Simulation summary

ScMn4Zn4Ga4 (I4/mmm) was studied in r²SCAN, where its volume per atom equals 15 Å³/atom. K2MgZnP2 (P-4m2) was studied in HSEsol, where its calculated band-gap energy equals 1.7 eV. Within r2SCAN+rVV10, K3Ag3As2 (R-3m) is found to have a volume per atom of 27 Å³/atom. Experiment gives K3Ag3As2 (R-3m) a volume of 27.64 Å³/atom (diffraction). Within BEEF-vdW, V2Be3B (P63/mmc) (compare: mixture) is found to have a formation energy calculated with the BEEF-vdW functional of -0.316 eV per atom, a standard deviation σ_BEEF of the formation energy E_f of 0.042 eV per atom, a spread in the energy relative to the mixture of competing phases of 11 meV per atom and a fraction of the ensemble in which it is lower in energy than the mixture of competing phases of 0.0 %. TlSbO3 (P-31c) was studied in r2SCAN+rVV10, where its magnetic moment equals 0.0 μB per atom. SrIr2B2 (I4/mmm) was studied in PBE, where its ρ equals 9.93 g/cm3, its signed distance to the hull of all other phases (positive above) equals 87 meV per atom, its atomisation energy per atom equals 6.29 eV per atom and its electronic DOS g(EF) equals 0.16 per eV per atom. Lu3Fe2Si3 (Cmcm) was studied in r²SCAN, where its volume per atom equals 17 Å³/atom. Tl4GeTe3 (I4/mcm) (treated as non-magnetic) was studied in r²SCAN, where its calculated band-gap energy equals 0.0 eV. lithium orthoniobate (Li3NbO4) (P-3m1) was studied in PBEsol, where its enthalpy of formation equals -2.4 eV per atom. Within r²SCAN, calcium tungstate (CaWO4) (P2/c) is found to have a bulk modulus K of 84 GPa. Experiment gives CaWO4 (I41/a) a bulk modulus of 78 GPa. Within r²SCAN, LiMn6Ge4Sb2 (P6/mmm) is found to have a magnetic moment of 1.4 μB per atom. Within r²SCAN, YTh6Au3 (P63mc) is found to have a magnetic moment of 0.0 μB per atom. FeCrSeO6 (P312) was studied in r2SCAN+U, where its enthalpy of formation equals -1.4 eV per atom. Within r2SCAN+U, CuMn2F6 (P21/c) is found to have a max. AM spin splitting of 0.28 eV, a mean altermagnetic band splitting of 0.056 eV and an E(lowest non-altermagnetic order) − E(lowest altermagnetic order) of 0.7 meV per magnetic atom. MnNi4H4 (I4/m) was studied in r²SCAN, where its magnetic moment equals 0.5 μB per atom. Within PBE, Mg2MnTiO6 (R3) is found to have an enthalpy of formation of -2.5 eV per atom. Within r²SCAN, Li3LuRh4 (Cmmm) is found to have a ρ of 9.01 g/cm3, an atomisation energy per atom of 4.06 eV per atom and an electronic DOS g(EF) of 0.80 per eV per atom. Within r2SCAN+U, KTlMnCl6 (R3) is found to have a maximum on-site magnetic moment of 4.44 μ_B, a μ_0M_s of 0.00 T and an energy gain of the FM state over the most stable alternative spin configuration of -24.1 meV per magnetic atom. Within HSE06, Cs2CdTiTe4 (I-42m) is found to have a calculated band-gap energy of 2.2 eV. Within r²SCAN, Cs3Cu8Se6 (C2/m) is found to have an enthalpy of formation of -0.6 eV per atom. BaSr2F6 (P-3m1) was studied in r²SCAN, where its ρ equals 4.53 g/cm3, its signed distance to the hull of all other phases (positive above) equals 15 meV per atom and its atomisation energy per atom equals 5.42 eV per atom. lutetium bromide (LuBr3) (R-3) was studied in PBE, where its magnetic moment equals 0.0 μB per atom. Within r2SCAN+rVV10, Na2TiTeO6 (R3) is found to have a ρ of 4.33 g/cm3, a signed distance to the hull of all other phases (positive above) of -41 meV per atom and an atomisation energy per atom of 4.85 eV per atom. CeMg8Zn (Cm) was studied in r²SCAN, where its enthalpy of formation equals 0.0 eV per atom.